First-principles data

crystal  space group  case  measured  functional  a-axis lattice constant [Å]  D_calc [g cm⁻³]  average distance from each atom to its closest neighbor [Å]  shortest Ge–neighbor distance in the first coordination shell [Å]  distance from germanium to the furthest atom in its first coordination sphere [Å]  volumetric strain [%]
Ge  Ia-3  at 4 GPa  Ge (Ia-3) at ambient pressure: a = 6.932 Å; Ge (δ, cubic, Ia-3): density = 5846 kg/m³ (metastable, decompressed from high pressure)  GGA-PBEsol  6.826  6.068  2.442  2.442  2.449  -5.252